Within PBEsol, Co2Pt [Cmcm] (-3.6% uniaxial strain along [100]) is found to have a volume of 12.0 Å³ per atom.

Ni2AgAl5 [P2] was studied in EAM (force field), where its bulk modulus equals 109 GPa.

Within HSEsol, Co5Ni3Pt2 [Amm2] (+2.25% shear strain between [010] and [001]) is found to have a computed band gap of 0.00 eV.

Within PBEsol, Pd2Se [P63/mmc] is found to have a formation energy of -0.18 eV per atom.

Zn2HgS2Te [Imm2] was studied in Stillinger-Weber (force field), where its shear modulus (Hill average) equals 27.17 GPa, its Young's modulus (Hill average) equals 73.08 GPa, its Poisson's ratio (Hill average) equals 0.345, its longitudinal speed of sound in a polycrystal equals 4.374 km/s, its transverse speed of sound in a polycrystal equals 2.129 km/s and its elastic Debye temperature equals 246.4 K.

Ta3In2S6 [R32] was studied in HSE06 (remark: doubtful: it relaxed to a cell whose proportions differ from the given one's by over 8%), where its volume equals 22.8 Å³ per atom.

Y5Se7 [C2/m] was studied in PBEsol, where its volume equals 25.1 Å³ per atom.

Within HSE06, Sr3ScPt4 [P4/mmm] (remark: doubtful) is found to have a density of states within about 0.2 eV of the Fermi level of 0.313 states/eV per atom.

In experiments on MgZnO2 (alloy, P63mc), the band gap is 4.5 eV (film). MgZnO2 [Cm] (+0.8% biaxial strain in the (001) plane) was studied in HSE06@PBE, where its computed smallest direct gap equals 3.633 eV.

CrMnSb2O8 [Cmmm] was studied in PBEsol+DMFT, where its computed band gap equals 1.45 eV.

Ac2HfN2S2 [I4/mmm] was studied in HSE06, where its lattice constant a equals 4.295 Å, its lattice constant c equals 15.12 Å, its density equals 8.626 g/cm³ and its mean distance to the nearest neighbour equals 2.473 Å.

Within HSEsol, In2B2NAs3 [Amm2] (at 6 GPa) is found to have a volume of 15.9 Å³ per atom.